Relaxed structures from a DFT study of Cl on Te's site in Te (P3121)

They can include metastable forms and reference structures, such as a clean host or a free molecule. Learned potentials proposed many of the starting structures, and made any amorphous part.

A periodic cell (ClTe53, charge +1), relaxed in r2SCAN+rVV10 with forces of up to 0.12 eV/Å left:
54
Lattice="-13.4167 0 0 -6.7084 -11.6192 0 -6.7084 3.8731 11.8911" pbc="T T T"
Te -13.985 -8.832 0.02
Te -11.769 -4.983 0.038
Te -7.32 -4.91 0.001
Te -5.093 -1.056 0.003
Te -16.219 -5.008 0.108
Te -9.548 -1.007 0.08
Te -16.655 -7.664 1.981
Te -12.201 -7.749 2.002
Te -7.726 -7.741 1.956
Te -14.453 -3.858 2.015
Te -9.956 -3.918 2.018
Te -5.533 -3.837 1.98
Te -7.671 0.022 2.006
Te -3.315 0.023 1.996
Cl -12.847 0.097 2.165
Te -13.972 -6.713 3.947
Te -9.459 -6.69 3.901
Te -18.454 -6.626 3.921
Te -16.239 -2.801 3.948
Te -9.464 1.024 3.92
Te -11.698 -2.896 3.979
Te -7.27 -2.795 3.95
Te -5.044 1.067 3.957
Te -14.232 1.201 4.082
Te -14.031 -8.854 5.941
Te -22.852 -8.839 5.927
Te -18.49 -8.764 5.909
Te -14.096 -0.991 5.904
Te -11.743 -4.958 5.958
Te -20.695 -4.921 5.956
Te -16.252 -4.928 5.952
Te -18.479 -1.055 5.977
Te -9.473 -1.009 5.972
Te -12.239 -7.784 7.93
Te -16.709 -7.716 7.895
Te -18.903 -3.857 7.94
Te -9.921 -3.856 7.943
Te -14.476 -3.848 7.924
Te -7.624 0.001 7.919
Te -12.293 0.058 7.926
Te -21.051 -7.731 7.96
Te -16.65 0.003 7.972
Te -22.859 -6.753 9.904
Te -14.054 -6.809 9.878
Te -18.462 -6.685 9.883
Te -20.664 -2.849 9.898
Te -16.216 -2.825 9.887
Te -11.708 -2.784 9.885
Te -18.421 1.002 9.924
Te -9.49 1.04 9.889
Te -14.03 1.106 9.912
Te -7.67 2.573 11.565
Te -16.245 -4.953 11.884
Te -11.726 -4.834 11.877
